Computed values

[PBE] Lu4CoNi2 [P-3]: calculated Eg sampled on the k-grid (possibly larger than the full-zone gap, set to 0 when less than 0.1 eV) = 0.00 eV
[SevenNet-l3i5 (machine-learned potential)] rhombohedral NiCoGe4 [R-3m]: modulus of rigidity (Hill average) = 19.17 GPa, Young's modulus (Voigt–Reuss–Hill average) = 54.38 GPa, C11 = 137.7 GPa, C12 = 98.84 GPa, C13 = 97.16 GPa, C33 = 142.5 GPa
[SevenNet-0 (machine-learned potential)] hexagonal InAgAu [P6_3/mmc]: formation energy = -0.05 eV atom⁻¹
[PBE] MnSbSe2I [C2/m], +4.5% biaxial strain in the (001) plane: volume per atom = 29.6 Å3/atom; vs expt.: unstrained MnSbSe2I (C2/m): volume = 27.15 Å³/atom (153 K, diffraction)